r²SCAN run on YbSc3 [Pm-3m] finished: mean atomic volume = 27.2 Å³ per atom
r2SCAN+rVV10 run on HgCdGeSe4 [I-4] finished: mean atomic volume = 26.4 Å³ per atom
r²SCAN run on Na2MgTiS4 [P2] finished: mean atomic volume = 19.0 Å³ per atom
r2SCAN+rVV10 run on Na2Al2O(BO3)2 [P-31c] finished: mean atomic volume = 11.6 Å³ per atom [observed: volume = 11.78 Å³/atom (diffraction)]
HSE run on jeppeite (K2Ti6O13) [C2/m] finished: mean atomic volume = 12.6 Å³ per atom [observed: volume = 12.73 Å³/atom (diffraction)]
r2SCAN+rVV10 run on TlI3 [R-3m] finished: mean atomic volume = 39.5 Å³ per atom
r²SCAN run on intermetallic K2Sr2Hg [I4/mmm] finished: mean atomic volume = 50.4 Å³ per atom
r²SCAN run on intermetallic VCo [P4/mmm], spin-unpolarized finished: mean atomic volume = 11.4 Å³ per atom
r²SCAN run on Na7Li2Ca3O4 [P-3m1] finished: mean atomic volume = 21.4 Å³ per atom
r²SCAN run on intermetallic Zr14CoNi2Cu17 [P1] finished: mean atomic volume = 16.0 Å³ per atom
r²SCAN run on rubidium silver sulfide RbAg3S2 [P-3m1] finished: mean atomic volume = 29.0 Å³ per atom [observed: RbAg3S2 (C2/m): volume = 23.08 Å³/atom (diffraction)]
r²SCAN run on potassium barium bismuth oxide KBa2Bi3O9 [P-3m1] finished: mean atomic volume = 16.0 Å³ per atom
GGA-PBE run on intermetallic Ta2Nb [Cmme] finished: mean atomic volume = 18.2 Å³ per atom
HSE run on ZnGa2GeO6 [R3] finished: mean atomic volume = 9.7 Å³ per atom
r²SCAN run on AuNbS2 [P63/mmc] finished: mean atomic volume = 18.8 Å³ per atom
rev-vdW-DF2 run on potassium magnesium rhodium fluoride KMgRhF6 [R3], spin-unpolarized finished: mean atomic volume = 16.3 Å³ per atom